Q: What does r²SCAN give for CoLaP in I41md (ε_biax = -0.8% in the (001) plane) (remark: without LO-TO splitting)?
A: The top zone-centre optical mode is 308 1/cm.

Q: What does PBEsol give for K2Te in Cmcm?
A: The lowest Γ-point phonon frequency excluding acoustic modes (imaginary reported as negative) is -61.46 1/cm.

Task: estimate the r²SCAN result for InMg3Ge8 in R-3m.
Answer: lowest Γ-point phonon frequency excluding acoustic modes (imaginary reported as negative) 39.14 1/cm

Q: What does PBEsol give for Zn2SrCs2Se2S2 in C2/m?
A: The static dielectric constant ε0 is 10.0.

In the lab, MoSe2 (2H, P63/mmc) shows a highest zone-centre phonon of 353 cm⁻¹ (few layers, film, 2 layers, 300 K, confocal Raman).
Task: estimate the HSE06+D3 result for 3R-MoSe2 (+0.5% strain applied along the [1-100] axis) (remark: without LO-TO splitting).
Answer: top zone-centre optical mode 370 1/cm

Q: What does HSE06 give for SnTiBa2O6 in C2/m (using the Ba2PbSnO6 cell parameters)?
A: The calculated E_gap is 3.43 eV.

Q: What does r²SCAN give for IrAg7 in Fm-3m?
A: The crystal density is 11.75 g/cc, the mean nearest-neighbour distance is 2.871 angstrom, the unit-cell parameter a is 8.120 angstrom and the ⟨d⟩ from the Ag site to its 12 NNs is 2.871 angstrom.

Task: estimate the PBEsol result for ordered Sn0.5Si0.5O2 in Cmmm.
Answer: modulus of rigidity (Hill average) 128.6 GPa, Hill-averaged Young's modulus 327.5 GPa, Poisson's ratio from the Hill-averaged bulk and shear moduli 0.274, speed of sound (longitudinal, polycrystalline) 8.393 km/s and transverse sound velocity vt of the polycrystalline aggregate 4.683 km/s